Calculated properties

monoclinic SiO₂ (C2, monoclinic), -0.75% axial strain in the [100] direction by DFT-LDA -> cell volume per atom 16.3 Å³/atom; vs observed: unstrained SiO2 (P3221): volume = 12.54 Å³/atom (diffraction)
tetragonal ordered AlAs₀.₈Sb₀.₂ (I-4m2, tetragonal), -0.5% axial strain in the [001] direction by r²SCAN -> cell volume per atom 24.1 Å³/atom